formula; symmetry; case; theory; remark; calculated band-gap energy [eV]; experiment
monoclinic Hf₃Ti₂WN₆; Pm, No. 6; -; DFT-PBEsol; -; 0.00; -
monoclinic Ti₂ZrMoSi₄; Pm, No. 6; -; DFT-PBE; -; 0.00; -
Ge7Sn; Cm; -; DFT (r2SCAN); -; 0.00; Ge7Sn (alloy, Fd-3m): band gap 0.49 eV (film, 4 K, photoluminescence peak)
rhombohedral PbHgF₃; R3c, No. 161; -; PBE+D3(BJ); -; 0.00; -
rhombohedral Ga₂CS; R3m, No. 160; -; GW (G0W0 from PBE); -; 1.52; -
tetragonal SnCdS₂; P4mm, No. 99; pressure: 1 GPa; DFT (LDA); -; 0.00; -
orthorhombic ordered Zr₀.₅Ti₁.₅VN₃; Pmm2, No. 25; ε_biax = +0.8% in the (001) plane; DFT-PBEsol; -; 0.00; -
tetragonal ordered In₀.₅Ga₀.₂₅Al₀.₂₅P; P4̄m2, No. 115; -; GLLB-SC; -; 2.32; In0.5Ga0.25Al0.25P (alloy, F-43m): band gap 2.25 eV (disordered alloy, at direct-indirect crossover composition)
trigonal Sn₅SiGe₆; P31m, No. 157; ε_biax = +2% in the (0001) plane; HSEsol; doubtful: the step to a band edge, which was taken from another method's bands, may not hold here; 0.00; -
tetragonal SrPbHf₂O₆; P4/mmm, No. 123; in the SrPbTi₂O₆ lattice; HSEsol; -; 4.95; -
tetragonal Be₁₂Co; I4/mmm, No. 139; -; DFT-PBE; -; 0.00; -
monoclinic ordered PtNiGe₀.₅Si₁.₅; Pm, No. 6; ε_biax = -2.4% in the (010) plane; DFT-PBEsol; -; 0.00; -